Computed values

Compound  Space group  Case  Theory  Remark  Volume per atom [Å³/atom]  experimental value
Hf5Zn3  P4/mmm, #123  -3% (001) biaxial strain  DFT (PBEsol)  -  18.3  -
Au4Bi4Cu  I-42m, #121  under 6 GPa  vdW-DF3-opt1  -  22.4  -
AlNbRu  Amm2, #38  -  SCAN  -  15.3  -
AlFeGe  P4/nmm, #129  -  DFT-LDA  -  13.5  -
Ge3O4  Pbam  -  r2SCAN meta-GGA  -  13.0  -
CaO3Zn2  P3m1, #156  under 3 GPa  DFT-LDA  -  12.6  -
B19 AuTi martensite  -  under 10 GPa  DFT (PBEsol)  -  15.3  AuTi (Pm-3m) at ambient pressure: volume 17.23 Å³/atom (diffraction)
Co2Fe3Ni7  C2, #5  -2% (001) biaxial strain  PET-OMat-S (machine-learned potential)  -  10.6  -
AuBr2ClK2Rb2  P2/m, #10  +1.2% (001) biaxial strain  HSE06 hybrid DFT  -  39.7  -
Mo5Ta3  Imm2, #44  -1% (100) biaxial strain  PET-OMat-S (machine-learned potential)  -  16.4  -
O8V2W  P1, #1  P1 site ordering, fraction of unlike pairs = 30%  r2SCAN meta-GGA  -  12.7  -
Pb4SSe3  P4/mmm  -  DFT (PBEsol)  -  27.7  -
double perovskite Ba2FeMoO6  Fm-3m  -  MACE-MPA-0 (machine-learned potential)  -  13.8  volume 13.13 Å³/atom (diffraction)
Ag  Fm-3m  -1.5% biaxial strain in the (111) plane  DFT-LDA  doubtful: the k-mesh, or the interpolation on it, may be too coarse  16.0  unstrained Ag (Fm-3m): volume 17.06 Å³/atom (diffraction)
Mg4ZnS5  R3m  -1.5% uniaxial strain along [11-20]  HSE06 hybrid DFT  -  21.9  -
Co3Ta  P63/mmc, #194  -  DFT (PBEsol)  -  11.5  Co3Ta (Pm-3m): volume 12.36 Å³/atom (diffraction)
FeMn4Ni3  Pmmm, #47  +2% uniaxial strain parallel to [010]  DFT (PBEsol)  -  11.6  -
Ca2CuP2Pd  P-6m2, #187  +2% (0001) biaxial strain  SCAN  -  19.6  -
N2TeZr2  P63/mmc, #194  -  DFT (PBEsol)  -  16.2  -
MoPbV2  Ama2, #40  -  DFT (PBEsol)  -  15.7  -
Hg4MgSe8Zn3  P3m1, #156  -  DFT (PBEsol)  -  26.1  -
BiFeO4  I41md, #109  -  PET-OMat-S (machine-learned potential)  -  12.7  -
Br6GeSr  Fm-3m, #225  -  DFT (PBEsol)  -  40.8  -
BaI6K2Sn  R3, #146  under 4 GPa  r2SCAN meta-GGA  -  38.8  -